First-principles data

HSE06 gives Sb substituting for Si in SiO2 [P6322] (25% Sb) a calculated widest gap near the Fermi level of 2.688 eV, a calculated gap between filled and empty levels of 1.266 eV, a net spin moment of the cell of 1 μB and a largest spin moment on one atom of 0.249 μB. When undoped SiO2 (phase not stated) is measured, the band gap is 9.0 eV (300 K).

vdW-DF-cx predicts that a substitutional tin impurity at the molybdenum site ($\mathrm{Sn_{Mo}}$) (site 1 of 2) in MoSSe [P$\bar{1}$, no. 2] (1 in 8) (remark: doubtful: the moment doesn't fit the electron count, so bands are partly filled on this k-mesh) has a calculated widest gap near the Fermi level of 0.367 eV and a calculated gap between filled and empty levels of 0.000 eV. Experimentally, MoSSe (P3m1) has a band gap of 1.96 eV (film, 1 layer, 13 K, scanning tunnelling spectroscopy).

rSCAN predicts that a neutral lead vacancy ($\mathrm{V_{Pb}}$) (site 2 of 2) in Pb$_4$SnTe$_5$ [C2/m, no. 12] (30-atom cell) has a calculated widest gap near the Fermi level of 0.846 eV and a calculated gap between filled and empty levels of 0.000 eV. Experimentally, Pb0.8Sn0.2Te (alloy, Fm-3m) has a band gap of 0.21 eV (300 K, p-type, electrolyte contact, near-surface region, capacitance-voltage extrapolation).

HSE06@PBE gives ordered Ge$_{0.7}$Si$_{0.3}$ [R3m, no. 160] a calculated widest gap near the Fermi level of 0.996 eV and a calculated gap between filled and empty levels of 0.996 eV.

PBEsol gives a neutral Ga-on-Al antisite (site 1 of 3) in GaAl3N4 [P3m1] (under +3% of biaxial strain in the (0001) plane, 32-atom cell) a calculated widest gap near the Fermi level of 2.813 eV and a calculated gap between filled and empty levels of 2.813 eV. Experimentally, Al0.75Ga0.25N (alloy, wurtzite, P63mc) has a band gap of 5.25 eV (film, 300 K, deep-UV photoluminescence).

PBEsol gives Br substituting for S in zinc-blende ZnS [F-43m] (6.25% Br) a calculated widest gap near the Fermi level of 1.946 eV and a calculated gap between filled and empty levels of 0.000 eV. Experimentally, undoped ZnS (sphalerite, F-43m) has a band gap of 3.6 eV (at Γ).

r2SCAN gives iron pyrite (FeS$_2$) a calculated widest gap near the Fermi level of 0.986 eV and a calculated gap between filled and empty levels of 0.986 eV.

HSEsol predicts that a neutral Bi vacancy in Bi2Al4O9 [Pbam] (30-atom cell) has a calculated widest gap near the Fermi level of 3.560 eV, a calculated gap between filled and empty levels of 0.275 eV, a net spin moment of the cell of 1.005 μB and a largest spin moment on one atom of 0.577 μB.

LDA gives neutral interstitial antimony ($\mathrm{Sb_{i}}$) in KCdSb [P4/nmm, no. 129] (48-atom cell) a calculated widest gap near the Fermi level of 0.212 eV and a calculated gap between filled and empty levels of 0.000 eV.

PBEsol0 gives K$_2$S [Fm$\bar{3}$m, no. 225] a calculated widest gap near the Fermi level of 3.917 eV and a calculated gap between filled and empty levels of 3.917 eV.

PBE predicts that a neutral nitrogen vacancy ($\mathrm{V_{N}}$) (next to 3 Ga and 1 In) in ordered In$_{0.5}$Ga$_{0.5}$N [P3m1, no. 156] (36-atom cell) has a calculated widest gap near the Fermi level of 1.307 eV and a calculated gap between filled and empty levels of 0.000 eV. As measured, In0.5Ga0.5N (alloy, wurtzite, P63mc) has a band gap of 1.75 eV (film, 295 K, optical absorption).

LDA gives a substitutional nitrogen impurity at the oxygen site ($\mathrm{N_{O}}$) (site 3 of 10) in TaNb$_2$VO$_{10}$ [Pm, no. 6] (10% N) (remark: doubtful) a calculated widest gap near the Fermi level of 1.118 eV.

MS2 gives a substitutional nitrogen impurity at the oxygen site ($\mathrm{N_{O}}$) (next to 2 Ge and 1 Sn) in ZrSnGeSiO$_8$ [Pm, no. 6] (6.25% N) a calculated widest gap near the Fermi level of 1.611 eV and a calculated gap between filled and empty levels of 1.611 eV.

PBEsol gives S substituting for Sb (site 1 of 2) in B3PSb2 [P3m1] (under +1% of biaxial strain in the (0001) plane ({111} on the underlying cubic axes), 1 in 8) a calculated widest gap near the Fermi level of 0.318 eV and a calculated gap between filled and empty levels of 0.000 eV.

LDA gives ZrO$_2$ [Ccce, no. 68] (under +1.5% of biaxial strain in the (110) plane) a calculated widest gap near the Fermi level of 3.943 eV and a calculated gap between filled and empty levels of 3.943 eV. Experiment gives unstrained ZrO2 (phase not stated) a band gap of 5.7 eV (approximate).

PBE gives a neutral oxygen vacancy ($\mathrm{V_{O}}$) (site 3 of 4) in HfSn$_2$GeO$_8$ [Cmm2, no. 35] (24-atom cell) a calculated widest gap near the Fermi level of 1.944 eV and a calculated gap between filled and empty levels of 1.944 eV.